Simulation summary

rVV10 gives ZnSnS$_{2}$ in No. 6 a mean atomic volume of 26.0 A^3/atom.
GGA-PBEsol predicts that C15 Al$_{2}$Sc (at 6 GPa) has a mean atomic volume of 16.8 A^3/atom.
GGA-PBEsol gives 2H-Si (+2.4% uniaxial strain along [1-100]) a mean atomic volume of 20.3 A^3/atom. In experiments on unstrained Si (Fd-3m), the volume is 20.02 Å³/atom (diffraction).
SevenNet-0+D3(BJ) (machine-learned potential) predicts that AlGaBi$_{2}$O$_{6}$ in No. 187 has a mean atomic volume of 13.2 A^3/atom.
PET-OMat-S (machine-learned potential) predicts that W$_{3}$Ti$_{5}$ in No. 229 has a mean atomic volume of 16.3 A^3/atom.
PBE+D3(BJ) gives CaLi$_{2}$SiO$_{4}$ in No. 164 a mean atomic volume of 10.7 A^3/atom. In experiments on CaLi2SiO4 (I-42m), the volume is 10.33 Å³/atom (diffraction).
PBE+U gives Ba3NdCoO6 in R-3c a mean atomic volume of 16.4 A^3/atom.
GGA-PBE gives Pb2F2ClBr in P4mm (+3% uniaxial strain along [100]) a mean atomic volume of 22.5 A^3/atom.
vdW-DF-cx gives chalcopyrite AlCuS$_{2}$ in No. 122 a mean atomic volume of 18.6 A^3/atom. As measured, AlCuS2 (I-42d) has a volume of 18.38 Å³/atom (diffraction).
GGA-PBEsol predicts that Pb$_{3}$Ge$_{2}$Te$_{5}$ in No. 166 (-2% biaxial strain in the (10-10) plane) has a mean atomic volume of 29.5 A^3/atom.
GGA-PBE predicts that Al$_{2}$GaScN$_{4}$ in No. 8 (at 7.5 GPa) has a mean atomic volume of 11.4 A^3/atom.
SevenNet-l3i5 (machine-learned potential) predicts that Na2TeO4 in Fddd has a mean atomic volume of 16.2 A^3/atom. In the lab, Na2TeO4 (Pbcn) shows a volume of 13.22 Å³/atom (diffraction).
GGA-PBEsol gives hcp Zn in P63/mmc (at 8 GPa) a mean atomic volume of 13.2 A^3/atom. In the lab, Zn (P63/mmc) at ambient pressure shows a volume of 15.21 Å³/atom (diffraction).
EAM (force field) gives FePt2Ni in P4/mmm a mean atomic volume of 12.7 A^3/atom.
GGA-PBE predicts that Sr2CdAlBi4 in I-4m2 (-3% biaxial strain in the (001) plane) has a mean atomic volume of 30.8 A^3/atom.
GGA-PBE gives AlGa$_{3}$P$_{4}$ in No. 8 (+1.5% biaxial strain in the (001) plane) a mean atomic volume of 21.3 A^3/atom.